DFT results

compound  symmetry  case  method  remark  result  observed
Ag1 Ga1 Te2  Amm2, #38  under uniaxial strain of -0.8% in the [010] direction  PET-MAD-S 1.6 (machine-learned potential)  -  mean atomic volume 31 A^3/atom  unstrained Ag1 Ga1 Te2 (I-42d): volume 29.51 Å³/atom (diffraction)
LaLuO3  P3m1  -0.75% uniaxial strain along [11-20]  AM05  -  directionally averaged hole effective mass (harmonic mean) 1.105 m_0  -
TiBr2Cl  Amm2  -  r²SCAN+D3(BJ)  -  E_form -1.7 eV/atom  -
C2 Ga1 Si1 Ti4  P-6m2, #187  -  MS-PBEl  doubtful: it includes the strain energy of another functional's geometry  E_form -0.8 eV/atom  -